crystal	space group	case	theory	calculated energy band gap [eV]	expt.
SrLaCuS3	Pnma	-	DFT-HSE06	2.03	SrLaCuS3 (alloy, Pnma): band gap 1.86 eV (diffuse reflectance)
KVW3O12	R3	-	DFT-HSE06	4.24	-
ZnAl2SnAs4	I-4	-	DFT-HSE06	1.50	-
NaBaInAs2	Cmc2_1	-	DFT-HSE06	0.84	-
beta-Na2ThF6	-	-	DFT-HSE06	9.07	-
P4O6S4	I-4c2	start: r²SCAN	GW (G0W0@r2SCAN)	6.87	-
Si2SBr2	Cmcm	-	r2SCAN+rVV10	0.89	-
CdAs	Pbca	-	DFT-HSE06	0.66	-
wulfenite (PbMoO4)	I41/a	-	DFT-HSE06	3.61	-
In2TaSe2	R3m	-	r2SCAN+rVV10	0.00	-
La2Cu3Hg6Cd8	R-3m	-	DFT-r2SCAN	0.00	-
Ge4Ir2S5	Cmc21	-	DFT-HSE06	2.28	-
Tl3PO4	P63	-	G0W0 with spin-orbit coupling	4.25	-
Zn6SiO8	P-42m	-	DD-r2SCANH with spin-orbit coupling	4.54	-
NaSc4Se5	P6_3/mmc	-	r2SCAN+rVV10	0.00	-
RbCuH2	Immm	-	DFT-HSE06	2.37	-
RbMo2SbO8	C2/c	-	DD-r2SCANH with spin-orbit coupling	2.77	-
CsSCN	Pnma	-	DFT-HSE06	5.52	-
PaFeSb	F-43m	-	DFT-r2SCAN	0.23	-
Th4Si3Te2	P-3m1	-	DFT-PBEsol	0.00	-
LaBO3	Pnma	-	DFT-r2SCAN	5.26	-
LiHCl2	Pmn2_1	-	r2SCANh	7.49	-
Sr2Ca2SnS5	C2/m	-	DFT-HSE06	2.19	-
TiAl2Si	I-4m2	-	DFT-r2SCAN	0.00	-